First-principles data

Si₂AsP, 2D sheet, +1% in-plane biaxial strain
functional: HSE06@PBE
calculated band gap: 2.41 eV

Ru₃LaSi₂ (P6/mmm)
functional: TPSS
calculated band gap: 0.00 eV
experiment: Ru3LaSi2 (phase not stated): band gap = 0 eV (a metal, no gap)

Mo₄SSe₇ (P3m1), biaxial ε_∥ = +1.6%, (0001) plane
functional: GGA-PBEsol
calculated band gap: 0.40 eV

TiZrPb₂O₆ (Pmm2)
functional: HSEsol
calculated band gap: 3.36 eV

Ga₄PAs₃ (I-42m), in the unit cell of In₄PAs₃
functional: DFT-LDA
calculated band gap: 0.00 eV
experiment: Ga4PAs3 (alloy, F-43m): band gap = 1.72 eV (film, photoluminescence)

InScO₃ (P6₃/mmc), at 3 gigapascals
functional: optB88-vdW
calculated band gap: 2.21 eV

MoWS₂Se₂ (P3m1), biaxial ε_∥ = -0.5%, (0001) plane
functional: HSE06@PBE
calculated band gap: 1.17 eV
experiment: MoWS2Se2 (alloy, P63/mmc): optical gap = 1.74 eV (nanostructure, UV-Vis absorbance)

CdGeS₂ (I4/mcm)
functional: GGA-PBEsol
calculated band gap: 0.00 eV

ZnMgO₂ (P3m1)
functional: HSE06@PBE
calculated band gap: 3.30 eV
experiment: ZnMgO2 (alloy, P63mc): band gap = 4.5 eV (film)

InMn₃Ti₃Sb (Amm2)
functional: GGA-PBEsol
remark: doubtful
calculated band gap: 0.00 eV

HfO2 (P42/nmc), at 3 GPa
functional: GW (G0W0@PBE)
calculated band gap: 6.34 eV
experiment: HfO2 (phase not stated) at ambient pressure: band gap = 5.65 eV (300 K)

HfS₂, 2D sheet, +4% uniaxial strain along the shortest lattice vector, other dimensions fixed
functional: GGA-PBEsol
remark: doubtful
calculated band gap: 1.24 eV